Task: estimate the PBEsol result for RhCo (P-6m2).
Answer: magnetic moment 1.18 Bohr magnetons per atom

Experiment gives TiO2 (P42/mnm) an ionisation energy of 7.67 eV (single crystal, (110) face, UPS work function plus XPS valence-band edge).
Task: estimate the PBE result for the (100) surface plane of rutile (TiO₂) (6.9 Å film).
Answer: IP 7.81 eV

Q: What does LDA give for Pb₂SeTe(11-20) surface (R-3m, No. 166) (4.5 Å film) (remark: doubtful: it includes the strain energy of another functional's geometry)?
A: The surface energy per unit area is 0.39 J/m^2.

Task: estimate the PBE result for GaAlN₂(11-20) surface (P3m1, No. 156) (6.3 Å film).
Answer: average nearest-neighbor distance ⟨d_NN⟩ 1.853 Å, distance between the top and bottom atomic planes of the slab 4.864 Å and minimum interatomic distance 1.803 Å

Q: What does LDA give for an isolated sheet of InGaSe₂ (P6₃mc, No. 186) (4 layers) (remark: doubtful)?
A: The conduction band minimum below the vacuum level is 4.65 eV.

Experimentally, Au (fcc, Fm-3m) has a mean surface energy of 1.4 J/m².
Q: What does LDA give for Au(110) surface (Im-3m, No. 229) (9.2 Å film) (remark: doubtful: it includes the strain energy of another functional's geometry)?
A: The surface energy per unit area is 1.19 J/m^2.

Task: estimate the PBEsol result for the (11-20) surface of HfZrTi2N4 (R-3m) (4.7 Å film).
Answer: average DOS within approximately ±0.2 eV of the Fermi level 0.581 states/eV per atom

Q: What does PBEsol give for a film, in (111) orientation, of Mg₂Ge (about 11 Å thick)?
A: The IP is 3.36 eV.

Task: estimate the PBE result for GeSn₃O₈ (Pmmm, No. 47).
Answer: average volume per atom 11.9 Å³/atom

Task: estimate the optB86b-vdW result for RuNiGe₂(001) surface (P2₁, No. 4) (14.2 Å film) (remark: doubtful: it includes the strain energy of another functional's geometry).
Answer: surface energy per unit area 2.13 J/m^2

Task: estimate the PBE result for niobium replacing tantalum (site 1 of 2) in LaLuTa₂O₈ (C2, No. 5) (1 in 4).
Answer: lattice constant a 7.126 Å, cell length b 11.21 Å, c lattice constant 5.136 Å, ⟨d⟩ from the doped site to its 4 NNs 1.901 Å and volume change per atom 0.036 %

Task: estimate the PBEsol result for ScInN₂(10-10) surface (R-3m, No. 166) (3.8 Å film).
Answer: theoretical energy band gap 0.42 eV

Q: What does PET-OMAD-S (machine-learned potential) give for TaNb₄VN₆ (Amm2, No. 38)?
A: The v_t (polycrystal) is 4.308 km/s and the Debye temperature from elastic constants is 658.7 K.

Task: estimate the PBE result for the (111) surface of L12 AuCu3 (Pm-3m) (8.6 Å film) (remark: doubtful: it includes the strain energy of another functional's geometry).
Answer: surface energy per unit area 1.07 J/m^2

Task: estimate the r2SCAN+rVV10 result for an isolated sheet of hexagonal CdH₂O₂ (4 layers).
Answer: conduction band minimum below the vacuum level 2.14 eV

Q: What does revTPSS give for a neutral germanium vacancy (next to 2 Ge and 2 Si) in Si₂GeSn (Cm, No. 8) (36-atom cell, from the pure elements) (remark: doubtful: it includes the strain energy of another functional's geometry)?
A: The E_form is 2.67 eV.

Q: What does LDA give for phosphorus replacing nitrogen in NbW₂C₂N (P3m1, No. 156) (1 in 4)?
A: The average DOS within approximately ±0.4 eV of the Fermi level is 0.197 states/eV per atom.

Task: estimate the PBE result for In₂GaAlSeS₅ (P1, No. 1).
Answer: E_f -0.63 eV per atom

Q: What does PBE give for GeS(11-20) surface (R3m, No. 160) (7.5 Å film) (remark: doubtful: the cells may differ in a second way, such as a distortion that only some of them made, so their differences needn't come from the stated change)?
A: The surface energy per unit area is 0.22 J/m^2.

Q: What does LDA give for MoP₂(100) surface (C2/m, No. 12) (7.4 Å film) (remark: doubtful: it includes the strain energy of another functional's geometry)?
A: The surface energy per unit area is 1.92 J/m^2.

Q: What does PBE give for GaAl5As5P (Pm)?
A: The mass per unit volume is 3.655 g/cm³, the average nearest-neighbor distance ⟨d_NN⟩ is 2.451 Å, the lattice constant a is 5.689 Å, the cell length b is 4.029 Å, the c lattice constant is 12.09 Å and the lattice angle β of the conventional cell is 90.01 degrees.

Q: What does PBEsol give for AuCuSn2 (P-6m2)?
A: The average DOS within approximately ±0.2 eV of the Fermi level is 0.339 states/eV per atom, the Voigt–Reuss–Hill shear modulus is 30.26 GPa, the Young's modulus E in the Hill approximation is 81.82 GPa, the elastic tensor component C11 is 121.5 GPa, the elastic tensor component C12 is 88.54 GPa and the elastic tensor component C13 is 60.13 GPa.

Q: What does PBE give for HfZrO₄(110) surface (I4₁/a, No. 88) (7.2 Å film)?
A: The IP is 5.95 eV.

Q: What does PBE+D3(BJ) give for a sheet of Mo2S2SeTe (Cm) (2 layers)?
A: The average nearest-neighbor distance ⟨d_NN⟩ is 2.478 Å, the thickness excluding van der Waals radii is 9.780 Å and the average interlayer distance d is 6.323 Å.

Experimentally, CdTe (F-43m) has a volume of 34.01 Å³/atom (diffraction).
Q: What does PET-MAD-S 1.6 (machine-learned potential) give for zinc-blende CdTe?
A: The average volume per atom is 35.2 Å³/atom.

Q: What does PBE give for hafnium replacing titanium in B1 TiC (1 in 16)?
A: The average DOS within approximately ±0.4 eV of the Fermi level is 0.158 states/eV per atom.

Q: What does PBE give for a neutral Li interstitial in Si3GeO8 (C2) (24-atom cell)?
A: The largest atomic shift in the host crystal is 0.307 Å.

Q: What does r2SCAN+D3(BJ) give for selenium replacing bromine in CdI2-type MgBr₂ (under -0.5% of biaxial strain in the (0001) plane, 1 in 18) (remark: doubtful: it includes the strain energy of another functional's geometry)?
A: The substitutional energy is 2.80 eV.

Task: estimate the PET-OMAD-S (machine-learned potential) result for Ag₃NbTe₃S (R3m, No. 160).
Answer: Voigt–Reuss–Hill shear modulus 12.42 GPa, Young's modulus E in the Hill approximation 31.96 GPa, ω_max(Γ) of the simulation cell 391.1 cm⁻¹, Poisson's ratio (Hill) 0.287, aggregate compressional wave velocity V_P 2.680 km/s and v_t (polycrystal) 1.466 km/s

Q: What does LDA give for the (110) surface of MgWO4 (I41/amd) (9.5 Å film)?
A: The IP is 7.58 eV.

Task: estimate the AM05 result for a neutral B interstitial in C14 HfAl2 (P63/mmc) (36-atom cell, Al-rich) (remark: doubtful: it includes the strain energy of another functional's geometry).
Answer: E_form 2.20 eV

Task: estimate the PBEsol result for Sn₂SSe(11-20) surface (R-3m, No. 166) (8.3 Å film).
Answer: theoretical minimum vertical band gap 0.803 eV